{"formula": "Sr", "sg": "Fm-3m", "xc": "r2SCAN", "shear modulus (Hill average) [GPa]": 5.88, "Young's modulus (Hill average) [GPa]": 15.17, "elastic constant C11 [GPa]": 15.12, "elastic constant C12 [GPa]": 10.50, "elastic constant C44 [GPa]": 10.78, "experiment": "shear modulus 6.03 GPa, Young's modulus 15.7 GPa (α (A1), 298 K), C11 14.7 GPa (single crystal, 298 K), C12 12.04 GPa (from measured phonon spectra), C44 9.9 GPa (from measured phonon spectra)"}